First-principles data

Within r2SCAN, NaY2FeO6 [R-3] (+1.5% uniaxial strain along [0001]) is found to have a mean transverse strain of -0.127 %.
purple plague (AuAl2) [Fm-3m] was studied in optB88-vdW, where its density of states within about 0.2 eV of the Fermi level equals 0.311 states/eV per atom and its mean Fermi velocity equals 11.04 10⁵ m/s.
violarite (FeNi2S4) [No. 227] was studied in PBEsol, where its density of states within about 0.4 eV of the Fermi level equals 0.545 states/eV per atom.
A freestanding sheet of copper(II) fluoride (CuF2) (fixed AgF2 cell) was studied in MS2, where its magnetic moment equals 0.33 μB/atom.
Within GW (G0W0@PBE), OsAl2 [No. 139] ((001) in-plane biaxial strain of +0.8%) is found to have a theoretical band gap of 0.76 eV.
zinc germanium nitride (ZnGeN2) [No. 160] ((0001) in-plane biaxial strain of -0.8%) was studied in PET-MAD-S 1.6 (machine-learned potential) (remark: without LO-TO splitting), where its highest zone-center phonon equals 805 cm-1. Experiment gives unstrained ZnGeN2 (Pna21) a highest zone-centre phonon of 785.9 cm⁻¹ (single crystal, polarized micro-Raman).
TeSe3 [No. 123] was studied in PBEsol, where its mean Fermi velocity equals 12.64 10⁵ m/s.
Within PBE+rVV10L, MgCu2-type ScAl2 is found to have a density of states within about 0.2 eV of the Fermi level of 0.617 states/eV per atom.